Computed values

- Co2PdPt (110) surface (#123), thickness t = 5.6 Å: r²SCAN calculated bandgap 0.0 eV
- Au5Cu, (010) thin film, ~8 Å thick ({11-20} of the parent hexagonal lattice): HISS calculated bandgap 0.0 eV
- CoIr2Ni, (100) thin film, roughly 7 Å in thickness, outermost Co sites occupied by Pt: GGA-PBEsol calculated bandgap 0.0 eV
- BiCaMg2P (11-20) surface (#156), thickness t = 4.5 Å: HSE calculated bandgap 1.8 eV
- Cr3N2, (0001) film, about 7 Å thick, with C for the outermost N: PBEsol+DMFT calculated bandgap 0.0 eV
- HgS3Zn2 (11-20) surface (#160), thickness t = 5.8 Å: r²SCAN calculated bandgap 2.3 eV
- Mg3N3W (001) surface (#63), thickness t = 8.9 Å: HSE calculated bandgap 0.0 eV
- Ag2Ga9Mg3 (010) surface (#12), thickness t = 9.6 Å: r²SCAN calculated bandgap 0.0 eV
- As3GaIn3N (010) surface (#8), thickness t = 10.1 Å: HSE12s calculated bandgap 1.0 eV
- CMgTi2 (10-10) surface (#194), thickness t = 13.3 Å: HSE calculated bandgap 0.0 eV
- CdCu4Pb2Te8Zn (#38): HSE calculated bandgap 0.0 eV
- Cl3HgTl (010) surface (#62), thickness t = 8.6 Å: r²SCAN calculated bandgap 3.2 eV; vs measured: bulk Cl3HgTl (Pnma): band gap = 2.74 eV (single crystal, 292 K, optical absorption edge)
- Ag4Al5 (100) surface (#2), thickness t = 12.1 Å: GGA-PBEsol calculated bandgap 0.0 eV
- In5P4Sb, (010) thin film, ~11 Å thick ({110} of the parent cubic lattice), outermost P replaced by As: DFT-LDA calculated bandgap 0.4 eV
- C2MgSSc4 (11-20) surface (#187), thickness t = 8.4 Å: r²SCAN calculated bandgap 0.0 eV
- YNbSi (I4/mmm): r2SCAN+SOC calculated bandgap 0.0 eV
- CuNi (001) surface (#12), thickness t = 15.4 Å: r²SCAN calculated bandgap 0.0 eV
- CrMnV2 (#225): GGA-PBEsol calculated bandgap 0.0 eV
- CrTa4W (110) surface (#123), thickness t = 9.0 Å: HSE calculated bandgap 0.0 eV
- CuNiTe4 (#10): PBEsol+DMFT calculated bandgap 0.0 eV
- CoIr (001) surface (#141), thickness t = 9.3 Å: HSE calculated bandgap 0.0 eV
- CuIn2Ni2, (11-20) thin film, ≈8-Å-thick layer with the outermost In substituted by Ag, indices in the ordered crystal's lattice basis: HSE calculated bandgap 0.0 eV
- Sr2Ca2MgCdP4 (Cm): r²SCAN calculated bandgap 1.5 eV
- FeLaSi2 (#63): HSE12s calculated bandgap 0.0 eV
- TaNb4Ge3 (I4/mcm): HSE calculated bandgap 0.0 eV
- vacancy-ordered double perovskite Cl6K2Ti: HSE calculated bandgap 3.5 eV
- Heusler Pd2SnTi (110) surface, thickness t = 4.5 Å: TM calculated bandgap 0.0 eV
- LaRhNiP2 (P4/nmm): r2SCAN+rVV10 calculated bandgap 0.0 eV
- AlBaCuSi2 (#119): HSE calculated bandgap 0.0 eV
- RuVW (#129): HSE calculated bandgap 0.0 eV
- AuCs3Ge4 (#59): vdW-DF3-opt1 calculated bandgap 0.9 eV
- InSe3Sn (#162), atomically thin sheet, 1 ML: HSE06+D3 calculated bandgap 1.6 eV